BaSrZr2O6 (P4/mmm) / CHGNet 0.3.0 (machine-learned potential) / V/N 15.1 Å³ per atom
palladium monosilicide (P2_13, no. 198) / DFT (PBE) / V/N 14.6 Å³ per atom [observed: PdSi (Pnma): volume 14.51 Å³/atom (diffraction)]
Ta2W2S5Te3 (Cm) / PBE+D3(BJ) / V/N 20.4 Å³ per atom
S4SiZr (R-3m, no. 166) / PET-OMat-S (machine-learned potential) / V/N 18.1 Å³ per atom
BiCuSeTe (Pmc2_1, no. 26) / DFT (PBEsol) / V/N 26.9 Å³ per atom
Cd2SSe2Zn (Cm, no. 8) / DFT (PBE) / V/N 26.3 Å³ per atom
InGaAsSb (R3m), +3.6% biaxial strain in the (0001) plane / revPBE / V/N 33.1 Å³ per atom
ordered In0.5Ga0.5S0.25Se0.75 (P3m1, no. 156), -1% [11-20] uniaxial strain / SevenNet-0+D3(BJ) (machine-learned potential) / V/N 26.3 Å³ per atom